Calculated properties

Sc3Ag4Al4 (space group Immm, orthorhombic)
functional: DFT-LDA
cell volume per atom: 17.3 A^3/atom

Th2C (space group R-3m)
functional: r2SCAN meta-GGA
cell volume per atom: 24.9 A^3/atom

IrVO5 (space group Pnma, orthorhombic)
functional: r2SCAN+U
cell volume per atom: 15.3 A^3/atom

Li15Mg4Ge (space group P4/mmm)
functional: r2SCAN+rVV10
cell volume per atom: 19.1 A^3/atom

HgBe15Te8S8 (space group C2, monoclinic)
functional: r2SCANh
cell volume per atom: 18.8 A^3/atom

Sn8(CNTe)(SCN)7F8 (space group Cm, monoclinic)
functional: HSE06+D3
cell volume per atom: 19.8 A^3/atom

Fe2Al3 (space group I4/mmm, tetragonal)
functional: r2SCAN meta-GGA
cell volume per atom: 12.4 A^3/atom

Sr2ZnN2 (space group I4/mmm, tetragonal)
functional: r2SCAN meta-GGA
cell volume per atom: 19.0 A^3/atom
measured: volume 19.24 Å³/atom (diffraction)